{"formula": "AlB2N2P", "sg": "Cm, monoclinic", "case": "neutral vacant nitrogen site (next to 2 B), 36-atom host supercell, chemical potentials taken from the elemental phases", "xc": "r2SCAN+D3(BJ)", "E_form [eV]": 3.39}
{"formula": "rock-salt lead selenide(001)", "sg": "Fm-3m, cubic", "case": "6.2 Å thick film", "xc": "PBE", "ionisation energy [eV]": 4.55}
{"formula": "PtCu4", "case": "(001) surface slab, t_film ≈ 13 Å, surface ∥ parent {110}_cubic, outermost Cu → Au", "xc": "WC", "calculated band-gap energy [eV]": 0.00}
{"formula": "rock-salt cadmium selenide(001)", "case": "14.3 Å thick film", "xc": "PBEsol+D3(BJ)", "remark": "doubtful: it includes the strain energy of another functional's geometry", "surface energy γ [J m-2]": 0.65}
{"formula": "moganite (silica)", "observed": "volume 12.67 Å³/atom (298 K, diffraction)", "xc": "BKS (force field)", "remark": "doubtful", "volume per atom [Å3/atom]": 12.1}
{"formula": "KAuCl4", "sg": "I4/mcm", "case": "(100) surface, 10.6 Å film", "xc": "PW91", "ionisation energy [eV]": 6.84}
{"formula": "rock-salt indium nitride(001)", "sg": "Fm-3m, cubic", "case": "4.6 Å thick film", "xc": "PBEsol", "surface energy γ [J m-2]": 0.91}
{"formula": "SbPO4", "sg": "P21/m", "case": "sheet, 1 layer", "xc": "PBE+D4", "ionisation energy [eV]": 6.62}
{"formula": "ordered Zr0.5Ti0.5Si2(010)", "sg": "P2_1/m, monoclinic", "case": "7.3 Å thick film", "xc": "PBE", "E_vac − E_F [eV]": 4.35}
{"formula": "WMoS2Se2", "sg": "Pm", "case": "neutral W-on-Mo antisite (next to 1 S and 5 Se), 24-atom cell", "observed": "WMoS2Se2 (alloy, P63/mmc): optical gap 1.74 eV (nanostructure, UV-Vis absorbance)", "xc": "PBE+D3(BJ)", "calculated largest gap near E_F [eV]": 0.796, "calculated electronic gap between occupied and empty levels [eV]": 0.796}
{"formula": "As4S2OSe3", "case": "isolated sheet", "xc": "HSE06@PBE", "calculated band-gap energy [eV]": 1.59}
{"formula": "WGeSi(010)", "sg": "Cm, monoclinic", "case": "6.9 Å thick film", "xc": "PBEsol", "average nearest-neighbor distance [angstrom]": 2.542, "height difference between the highest and lowest nuclei in the film [angstrom]": 5.101, "min. internuclear distance [angstrom]": 2.484}